Simulation summary

Q: What does PBE+U give for BaPb3V4O12 (R-3)?
A: The cell length a is 11.22 Å and the c-axis length is 6.836 Å.

Task: estimate the DFT-PBEsol result for InVSe₄ (P2₁/c) (+1% uniaxial deformation along [010]).
Answer: cell length a 6.252 Å, lattice parameter b 6.409 Å, c-axis length 6.345 Å, density 6.295 g/cm³, mean distance to the closest neighbouring atom 2.510 Å and shortest bond length from Se to its first coordination sphere 2.441 Å

Q: What does DFT-PBEsol give for C15 ZrZn2 (Fd-3m)?
A: The cell length a is 7.285 Å, the density is 7.627 g/cm³ and the mean distance to the closest neighbouring atom is 2.724 Å.
Experiment gives it a = 7.397 Å (diffraction) and a density of 7.16 g/cm³ (cubic).

Task: estimate the DFT (r2SCAN) result for Cd₃Mg₄O₇ (Imm2) (-1% uniaxial deformation along [010]).
Answer: cell length a 3.335 Å, lattice parameter b 23.35 Å, c-axis length 4.874 Å, density 4.781 g/cm³, mean distance to the closest neighbouring atom 2.016 Å and shortest bond length from Cd to its first coordination sphere 2.192 Å

Q: What does DFT (r2SCAN) give for Ba4Y2ScInSe10 (Cm)?
A: The cell length a is 18.22 Å, the lattice parameter b is 4.326 Å, the c-axis length is 13.65 Å, the density is 5.176 g/cm³, the mean distance to the closest neighbouring atom is 2.826 Å and the β (conventional cell) is 91.25 deg.

Q: What does DFT (r2SCAN) give for MgCuO₂ (P2₁/m)?
A: The cell length a is 7.441 Å, the lattice parameter b is 2.862 Å, the c-axis length is 7.459 Å, the density is 5.060 g/cm³, the mean distance to the closest neighbouring atom is 1.989 Å and the β (conventional cell) is 97.89 deg.

Task: estimate the DFT-PBEsol result for ScYO₃ (P3m1) (pressure: 10 GPa).
Answer: cell length a 3.472 Å, c-axis length 5.469 Å, density 5.290 g/cm³ and mean distance to the closest neighbouring atom 2.124 Å
Measurements on ScYO3 (perovskite, Pnma) at ambient pressure find a density of 4.931 g/cm³ (from unit-cell volume).

Q: What does DFT-PBE give for rubidium graphite (RbC₈) (P6/mmm) (+3% biaxial strain parallel to (0001))?
A: The cell length a is 5.122 Å, the c-axis length is 5.666 Å, the density is 2.342 g/cm³, the mean distance to the closest neighbouring atom is 1.668 Å, the shortest bond length from Rb to its first coordination sphere is 3.197 Å and the distance from rubidium to the furthest atom in its first coordination sphere is 3.197 Å.

Task: estimate the DFT (r2SCAN) result for Th3P4-type trihafnium tetranitride.
Answer: cell length a 6.683 Å, density 13.16 g/cm³ and mean distance to the closest neighbouring atom 2.187 Å
In the lab, Hf3N4 (I-43d) shows a = 6.701 Å (powder X-ray diffraction) and a density of 13.06 g/cm³ (cubic (c-Hf3N4)).

Task: estimate the DFT (LDA) result for MnFe₂Ni (P4/mmm) (+2% uniaxial deformation along [001]) (remark: doubtful).
Answer: cell length a 2.392 Å, c-axis length 7.033 Å, density 9.296 g/cm³, mean distance to the closest neighbouring atom 2.392 Å, shortest bond length from Mn to its first coordination sphere 2.392 Å and distance from manganese to the furthest atom in its first coordination sphere 2.414 Å

Task: estimate the DFT-PBE result for Mg2SnGeO6 (R3).
Answer: cell length a 5.182 Å, c-axis length 14.04 Å, density 5.128 g/cm³ and mean distance to the closest neighbouring atom 1.978 Å

Q: What does DFT-PBEsol give for RuCo₂Cu (Imm2)?
A: The cell length a is 2.544 Å, the lattice parameter b is 8.140 Å, the c-axis length is 4.416 Å, the density is 10.26 g/cm³, the mean distance to the closest neighbouring atom is 2.503 Å and the shortest bond length from Co to its first coordination sphere is 2.502 Å.

Task: estimate the DFT-PBE result for copper indium oxide (CuInO₂) (P4mm) (pressure: 16 GPa).
Answer: cell length a 3.891 Å, c-axis length 2.918 Å, density 7.908 g/cm³, mean distance to the closest neighbouring atom 2.067 Å, shortest bond length from Cu to its first coordination sphere 1.945 Å and distance from copper to the furthest atom in its first coordination sphere 1.945 Å

Q: What does DFT-PBE give for NbCu₂ (P6₄22) (pressure: 1.5 GPa)?
A: The cell length a is 4.598 Å, the c-axis length is 7.005 Å, the density is 8.546 g/cm³, the mean distance to the closest neighbouring atom is 2.588 Å, the shortest bond length from Nb to its first coordination sphere is 2.633 Å and the distance from niobium to the furthest atom in its first coordination sphere is 2.699 Å.

Task: estimate the DFT-PBEsol result for TaNbRu2 (P4/mmm).
Answer: cell length a 3.031 Å, c-axis length 6.770 Å, density 12.71 g/cm³, mean distance to the closest neighbouring atom 2.698 Å, shortest bond length from Ta to its first coordination sphere 2.663 Å and distance from tantalum to the furthest atom in its first coordination sphere 2.663 Å

Q: What does DFT-PBE give for SnGe2Se2Te (P3m1) (-0.75% uniaxial strain along [11-20])?
A: The cell length a is 4.145 Å, the c-axis length is 10.74 Å, the density is 5.735 g/cm³, the mean distance to the closest neighbouring atom is 2.793 Å, the shortest bond length from Te to its first coordination sphere is 2.834 Å and the distance from tellurium to the furthest atom in its first coordination sphere is 2.847 Å.

Q: What does DFT (LDA) give for rock-salt titanium(III) nitride (Fm3̄m)?
A: The cell length a is 4.176 Å, the density is 5.641 g/cm³ and the mean distance to the closest neighbouring atom is 2.088 Å.
Experimentally, TiN (Fm-3m) has a = 4.235 Å (NaCl type) and a density of 5.43 g/cm³ (face-centred cubic).

Q: What does PBE+D3(BJ) give for ZnSnO₂ (P4mm) (pressure: 1 GPa)?
A: The cell length a is 3.861 Å, the c-axis length is 4.296 Å, the density is 5.604 g/cm³, the mean distance to the closest neighbouring atom is 2.066 Å, the shortest bond length from O to its first coordination sphere is 2.014 Å and the distance from oxygen to the furthest atom in its first coordination sphere is 2.222 Å.

Q: What does DFT-PBEsol give for TiWN₂ (R3̄m)?
A: The cell length a is 2.980 Å, the c-axis length is 15.03 Å, the density is 11.20 g/cm³, the mean distance to the closest neighbouring atom is 2.112 Å, the shortest bond length from Ti to its first coordination sphere is 2.095 Å and the distance from titanium to the furthest atom in its first coordination sphere is 2.095 Å.

Q: What does DFT-PBE give for Nb₂SiC (P4/mmm) (-1% biaxial strain parallel to (001))?
A: The cell length a is 3.386 Å, the c-axis length is 4.865 Å, the density is 6.726 g/cm³, the mean distance to the closest neighbouring atom is 2.394 Å, the shortest bond length from Nb to its first coordination sphere is 2.394 Å and the distance from niobium to the furthest atom in its first coordination sphere is 2.432 Å.

Q: What does DFT-PBEsol give for MgCd₅Se₆ (P3m1)?
A: The cell length a is 4.295 Å, the c-axis length is 20.96 Å, the density is 5.257 g/cm³ and the mean distance to the closest neighbouring atom is 2.620 Å.

Q: What does DFT-PBEsol give for InAlPAs (Pmm2)?
A: The cell length a is 4.067 Å, the lattice parameter b is 4.093 Å, the c-axis length is 5.773 Å, the density is 4.280 g/cm³, the mean distance to the closest neighbouring atom is 2.451 Å and the shortest bond length from As to its first coordination sphere is 2.460 Å.

Q: What does DFT-PBEsol give for SnWO5 (Pm) (-0.8% biaxial strain in the (001) plane)?
A: The cell length a is 3.759 Å, the lattice parameter b is 3.736 Å, the c-axis length is 6.725 Å, the density is 6.777 g/cm³, the mean distance to the closest neighbouring atom is 1.887 Å and the shortest bond length from O to its first coordination sphere is 1.787 Å.

Q: What does DFT-PBE give for Li4CuCoO4 (P2/m) (-1% biaxial strain in the (001) plane)?
A: The cell length a is 5.230 Å, the lattice parameter b is 2.784 Å, the c-axis length is 6.714 Å, the density is 3.772 g/cm³, the mean distance to the closest neighbouring atom is 1.932 Å and the shortest bond length from Co to its first coordination sphere is 1.889 Å.